Ti6O (P-31m) by r2SCAN (remark: without LO-TO splitting) => top zone-centre optical mode 503 cm^-1
In2Al3As3Bi2 (Imm2) by HSE06 => theoretical Eg 0.2 eV
K2ScInI4Br2 (P-1) by PBEsol (remark: without LO-TO splitting) => top zone-centre optical mode 240 cm^-1
Mg2SiO4 (I-42d), at 1.5 GPa by PET-OMAD-S (machine-learned potential) => mean atomic volume 11 Å³ per atom; vs experiment: Mg2SiO4 (Pnma) at ambient pressure: volume = 10.37 Å³/atom (295 K, diffraction)
Ta2MoN3 (R32), uniaxial [0001] strain of +1% by r2SCAN => mean atomic volume 11 Å³ per atom
SrCaPtAl (R3m) by r2SCAN => room-temperature resistivity 31 micro-ohm cm
In3Al2SbSe6 (C2/m) by PBEsol (remark: without LO-TO splitting) => top zone-centre optical mode 289 cm^-1
CsLaSe2 (P-3m1) by r2SCAN => theoretical minimum direct energy gap 2.905 eV
Rb2ZrClI3Br2 (Cm) by HSE06 => theoretical Eg 3.0 eV
W2Mo2S7Se (P3m1), +1.5% biaxial strain in the (0001) plane by GFN1-xTB (tight binding) (remark: doubtful: it relaxed to a cell whose proportions differ from the given one's by over 8%) => lowest zone-centre optic mode frequency (negative when imaginary) 14.06 cm^-1
AlBN2 (Pm), uniaxial [100] strain of +2% by HSE06 => theoretical Eg 2.7 eV
Y2HfTi3Ir4 (C222) by r2SCAN => longest center-to-vertex distance in the Hf coordination polyhedron 2.614 Å
Cd2Be3S3Se2 (R3m) by PBEsol (remark: doubtful) => average ε∞ 6.602, static refractive index n(0) averaged over directions 2.569
TiSiC2 (P63mc) by PBEsol => mean atomic volume 12 Å³ per atom
RbLiHfF6 (P312) by HSE06 => theoretical Eg 9.5 eV
MAX-phase Nb2GaC, (0001) biaxial strain, ε = +0.75% by r2SCAN => strain perpendicular to the (0001) plane -0.712 %